First-principles data

Crystal & Symmetry & Case & measured & Functional & Volume [Å^3/atom] \\
\hline
GaAsO$_3$ & #2 & - & - & r2SCAN+rVV10 & 15.1 \\
Ge$_5$As$_2$S$_8$ & #8 & no spin & - & r2SCAN+rVV10 & 22.0 \\
ReCaN$_3$ & #15 & - & - & r2SCAN meta-GGA & 15.5 \\
orthorhombic BaI$_2$ & #62 & no spin & BaI2 (Pnma): volume = 42.18 Å³/atom (diffraction) & DFT (PBE) & 44.0 \\
Hf$_5$Bi$_2$S$_{13}$ & #166 & - & - & r2SCAN+rVV10 & 23.3 \\
GaGe$_2$As & #160 & - & - & r2SCAN+rVV10 & 22.6 \\
willemite-II Si3N4 & I-43d & - & Si3N4 (P63/m): volume = 10.39 Å³/atom (150 K, diffraction) & r2SCAN meta-GGA & 9.6 \\
BiLiCs$_2$F$_6$ & #225 & - & - & r2SCAN meta-GGA & 17.6 \\